At the DFT-HSE06 level, orthorhombic TeO2 (tellurium(IV) oxide) (Fdd2, no. 43) shows a volume per atom of 16.2 Å3/atom. When TeO2 (P41212) is measured, the volume is 14.66 Å³/atom (diffraction). At the rev-vdW-DF2 level, cubic ordered Cd0.75Zn0.25Se (P-43m, no. 215) shows a volume per atom of 27.9 Å3/atom. According to DFT-PBEsol, tetragonal HfCuSiP (P4/nmm, no. 129) has a volume per atom of 14.6 Å3/atom. According to DFT-PBEsol, orthorhombic K3H2F (Immm, no. 71) (pressurized to 3 GPa) has a volume per atom of 18.3 Å3/atom. At the DFT-HSE06 level, tetragonal intermetallic Hf4IrAu (P4/mmm, no. 123) shows a volume per atom of 19.7 Å3/atom. According to PET-OMAD-S (machine-learned potential), rhombohedral YGaH6 (yttrium gallium hydride) (R-3m, no. 166) has a volume per atom of 8.0 Å3/atom. According to DFT-r2SCAN, rhombohedral LaAlO3 (R-3c) (-1.5% biaxial strain in the (0001) plane) has a volume per atom of 10.7 Å3/atom. In experiments on unstrained LaAlO3 (R-3c), the volume is 10.85 Å³/atom (diffraction). At the DFT-r2SCAN level, cubic intermetallic Be5Pt (F-43m, no. 216) shows a volume per atom of 8.8 Å3/atom. According to DFT (LDA), tetragonal intermetallic PdNiCuGa (I-4m2, no. 119) has a volume per atom of 12.1 Å3/atom. According to DFT-r2SCAN, Mg4ZnS4Te (I-4) has a volume per atom of 23.8 Å3/atom. According to DFT-HSE06, cubic Sc6Zn2CO (Fm-3m, no. 225) has a volume per atom of 17.4 Å3/atom. According to DFT-r2SCAN, tetragonal intermetallic MoNi6Zn (P4/mmm, no. 123) has a volume per atom of 11.2 Å3/atom. At the PET-OMat-S (machine-learned potential) level, CaLaCu2As2 (P-3m1) shows a volume per atom of 21.0 Å3/atom. At the SevenNet-0 (machine-learned potential) level, rhombohedral Ca2Y4SO7 (R3m, no. 160) shows a volume per atom of 17.1 Å3/atom. According to PET-OMat-S (machine-learned potential), Cs2PuCl6 (P-3m1) (+1.6% biaxial strain in the (11-20) plane) has a volume per atom of 36.1 Å3/atom. Experimentally, unstrained Cs2PuCl6 (P-3m1) has a volume of 32.26 Å³/atom (diffraction). At the DFT-PBEsol level, TaTi3Si2Ge2 (Pmmm) shows a volume per atom of 15.2 Å3/atom.